First-principles data

Q: What does r²SCAN0 give for a neutral S-on-Se antisite (next to 3 Cd and 1 Pb) in Pb3Cd3S4Se2 (Cm) (36-atom cell)?
A: The calculated max. energy gap near E<sub>F</sub> is 2.624 eV and the calculated electronic gap between occupied and empty levels is 2.624 eV.

Task: estimate the HSE06 result for Ag<sub>2</sub>GaBO<sub>4</sub> (I-4, no. 82).
Answer: calculated max. energy gap near E<sub>F</sub> 2.085 eV and calculated electronic gap between occupied and empty levels 2.085 eV

Task: estimate the PBE0 result for Ga<sub>2</sub>GeS (I-42d, no. 122).
Answer: calculated max. energy gap near E<sub>F</sub> 2.114 eV and calculated electronic gap between occupied and empty levels 2.114 eV

Task: estimate the HSE06 result for Si incorporated on the Ge sublattice in chalcopyrite cadmium germanium diarsenide (1 in 8).
Answer: calculated max. energy gap near E<sub>F</sub> 0.558 eV and calculated electronic gap between occupied and empty levels 0.558 eV
In the lab, undoped CdGeAs2 (I-42d) shows a band gap of 0.57 eV.

Q: What does vdW-DF-cx give for La<sub>3</sub>Si<sub>2</sub>N<sub>3</sub>O<sub>4</sub> (I-4m2, no. 119)?
A: The calculated max. energy gap near E<sub>F</sub> is 0.941 eV and the calculated electronic gap between occupied and empty levels is 0.941 eV.

Q: What does r²SCAN give for Sb incorporated on the S sublattice (site 4 of 5) in 15R-zinc monosulfide (6.67% Sb) (remark: doubtful: the moment doesn't fit the electron count, so bands are partly filled on this k-mesh)?
A: The calculated max. energy gap near E<sub>F</sub> is 1.693 eV and the calculated electronic gap between occupied and empty levels is 0.000 eV.
In experiments on undoped ZnS (sphalerite, F-43m), the band gap is 3.6 eV (at Γ).

Q: What does HSE06 give for a neutral interstitial Cu atom in Co<sub>4</sub>B<sub>6</sub>O<sub>13</sub> (I-43m, no. 217) (46-atom cell) (remark: not the ground state)?
A: The calculated max. energy gap near E<sub>F</sub> is 2.375 eV, the calculated electronic gap between occupied and empty levels is 2.375 eV, the net magnetic moment of the simulation cell (spin only) is 23 Bohr magnetons and the maximum site-projected spin moment is 2.621 Bohr magnetons.

Q: What does HSE06 give for a neutral missing Cl atom in Rb<sub>2</sub>PdF<sub>3</sub>Cl (Amm2, no. 38) (28-atom cell) (remark: doubtful)?
A: The calculated max. energy gap near E<sub>F</sub> is 2.712 eV.

Q: What does r²SCANh give for neutral antisite Sb on the P sublattice (site 2 of 7) in ordered InP<sub>0.875</sub>Sb<sub>0.125</sub> (R3m, no. 160) (48-atom cell) (remark: doubtful: the cell isn't fully relaxed)?
A: The calculated max. energy gap near E<sub>F</sub> is 0.267 eV and the calculated electronic gap between occupied and empty levels is 0.267 eV.

Task: estimate the DD-PBE0 result for Ge incorporated on the In sublattice in CrVO4-type indium orthophosphate (1 in 6).
Answer: calculated max. energy gap near E<sub>F</sub> 2.380 eV, calculated electronic gap between occupied and empty levels 2.329 eV, net magnetic moment of the simulation cell (spin only) 1 Bohr magnetons and maximum site-projected spin moment 0.307 Bohr magnetons
Experimentally, undoped InPO4 (orthorhombic, Cmcm) has a band gap of 4.5 eV.

Q: What does HSE06 give for a neutral Cl vacancy (next to 1 Yb) in Cs2YbCl4 (I4/mmm) (35-atom cell) (remark: doubtful; 4f levels left out)?
A: The calculated max. energy gap near E<sub>F</sub> is 5.059 eV.

Q: What does HSE06 give for P incorporated on the Ge sublattice in spinel nickel orthogermanate (1 in 8) (remark: doubtful: the moment doesn't fit the electron count, so bands are partly filled on this k-mesh)?
A: The calculated max. energy gap near E<sub>F</sub> is 3.714 eV, the calculated electronic gap between occupied and empty levels is 0.000 eV, the net magnetic moment of the simulation cell (spin only) is 31.25 Bohr magnetons and the maximum site-projected spin moment is 1.720 Bohr magnetons.

Task: estimate the HSE06 result for a neutral Ir interstitial in IrAsTe (P21/c) (24-atom cell).
Answer: calculated max. energy gap near E<sub>F</sub> 0.407 eV and calculated electronic gap between occupied and empty levels 0.000 eV

Task: estimate the HSEsol result for Sr2HfSnO6 (P21/c).
Answer: calculated max. energy gap near E<sub>F</sub> 5.837 eV and calculated electronic gap between occupied and empty levels 5.837 eV

Q: What does HSE06 give for Ta incorporated on the Ge sublattice in Ge<sub>2</sub>N<sub>2</sub>O (Cm, no. 8) (1 in 12)?
A: The calculated max. energy gap near E<sub>F</sub> is 3.356 eV, the calculated electronic gap between occupied and empty levels is 0.833 eV, the net magnetic moment of the simulation cell (spin only) is 1 Bohr magnetons and the maximum site-projected spin moment is 0.364 Bohr magnetons.

Q: What does LDA give for ordered MgSn<sub>0.5</sub>Ge<sub>0.5</sub>N<sub>2</sub> (Pmn2<sub>1</sub>, no. 31)?
A: The calculated max. energy gap near E<sub>F</sub> is 1.482 eV and the calculated electronic gap between occupied and empty levels is 1.482 eV.

Q: What does LDA give for Bi substituting for Ti in Mg2TiO4 (P4122) (1 in 4)?
A: The calculated max. energy gap near E<sub>F</sub> is 1.474 eV and the calculated electronic gap between occupied and empty levels is 0.000 eV.

Q: What does PBEsol give for Fe substituting for Sc (site 2 of 2) in Sc2PbZrO6 (R3) (1 in 8)?
A: The calculated max. energy gap near E<sub>F</sub> is 1.198 eV and the calculated electronic gap between occupied and empty levels is 1.198 eV.

Task: estimate the BEEF-vdW result for a neutral missing Se atom (site 5 of 8) in ordered Mg<sub>0.5</sub>Zn<sub>0.5</sub>Se (Cm, no. 8) (32-atom cell).
Answer: calculated max. energy gap near E<sub>F</sub> 1.919 eV and calculated electronic gap between occupied and empty levels 1.919 eV

Q: What does PBEsol0+SOC give for Se incorporated on the Sn sublattice in stannic sulfide (SnS<sub>2</sub>) (I4<sub>1</sub>/amd, no. 141) (1 in 8)?
A: The calculated max. energy gap near E<sub>F</sub> is 2.175 eV and the calculated electronic gap between occupied and empty levels is 2.175 eV.
Measurements on undoped SnS2 (P-3m1) find a band gap of 2.28 eV (single crystal, XPS and inverse photoemission).

Q: What does TASK give for KGeVCl<sub>6</sub> (P312, no. 149)?
A: The calculated max. energy gap near E<sub>F</sub> is 1.828 eV and the calculated electronic gap between occupied and empty levels is 0.400 eV.

Q: What does RS-DDH give for a neutral missing Sc atom (site 1 of 4) in ordered Sc<sub>0.625</sub>Al<sub>0.375</sub>N (P4mm, no. 99) (32-atom cell) (remark: doubtful)?
A: The calculated max. energy gap near E<sub>F</sub> is 1.021 eV, the net magnetic moment of the simulation cell (spin only) is 0.250 Bohr magnetons and the maximum site-projected spin moment is 0.060 Bohr magnetons.

Q: What does HSE06 give for Se substituting for Te in Na2SiTeO6 (R3) (1 in 4)?
A: The calculated max. energy gap near E<sub>F</sub> is 5.260 eV and the calculated electronic gap between occupied and empty levels is 5.260 eV.

Q: What does HSE06 give for As incorporated on the C sublattice in silver tetracyanoborate (AgBC<sub>4</sub>N<sub>4</sub>) (P-43m, no. 215) (1 in 16) (remark: doubtful: a hybrid seldom loses a moment, so this one has probably kept a false state from its start)?
A: The calculated max. energy gap near E<sub>F</sub> is 2.632 eV, the calculated electronic gap between occupied and empty levels is 0.000 eV, the net magnetic moment of the simulation cell (spin only) is 0.000 Bohr magnetons and the maximum site-projected spin moment is 0.000 Bohr magnetons.

Q: What does HISS+SOC give for SnPt<sub>2</sub>SSe<sub>5</sub> (P3m1, no. 156)?
A: The calculated max. energy gap near E<sub>F</sub> is 0.709 eV and the calculated electronic gap between occupied and empty levels is 0.709 eV.

Q: What does HSE06 give for neutral antisite S on the Se sublattice in ZrSnS<sub>3</sub>Se (Imm2, no. 44) (24-atom cell)?
A: The calculated max. energy gap near E<sub>F</sub> is 0.823 eV and the calculated electronic gap between occupied and empty levels is 0.823 eV.

Q: What does optB88-vdW give for copper(I) tetracyanoborate (CuBC<sub>4</sub>N<sub>4</sub>) (P-43m, no. 215)?
A: The calculated max. energy gap near E<sub>F</sub> is 3.327 eV and the calculated electronic gap between occupied and empty levels is 3.327 eV.

Q: What does HSE06 give for a neutral Zn-on-W antisite (site 1 of 3) in MgZn3W4O16 (P2) (24-atom cell)?
A: The calculated max. energy gap near E<sub>F</sub> is 1.743 eV, the calculated electronic gap between occupied and empty levels is 0.821 eV, the net magnetic moment of the simulation cell (spin only) is 4 Bohr magnetons and the maximum site-projected spin moment is 0.916 Bohr magnetons.

Task: estimate the HSE06 result for In2Ga3PAs4 (Cm).
Answer: calculated max. energy gap near E<sub>F</sub> 0.963 eV and calculated electronic gap between occupied and empty levels 0.963 eV

Task: estimate the MS1 result for Sr<sub>2</sub>Bi<sub>2</sub>O<sub>5</sub> (P2<sub>1</sub>/c, no. 14).
Answer: calculated max. energy gap near E<sub>F</sub> 2.277 eV and calculated electronic gap between occupied and empty levels 2.277 eV

Q: What does r²SCAN0 give for Ti incorporated on the Y sublattice (site 1 of 2) in La<sub>3</sub>YO<sub>6</sub> (R-3, no. 148) (1 in 4) (remark: doubtful: the run may have ended in a false, metastable or unconverged electronic or spin state)?
A: The calculated max. energy gap near E<sub>F</sub> is 4.854 eV and the calculated electronic gap between occupied and empty levels is 0.000 eV.

Q: What does r²SCAN give for neutral antisite Se on the Ag sublattice in CsAgAu<sub>2</sub>Se<sub>2</sub> (C2/m, no. 12) (36-atom cell)?
A: The calculated max. energy gap near E<sub>F</sub> is 1.836 eV and the calculated electronic gap between occupied and empty levels is 0.000 eV.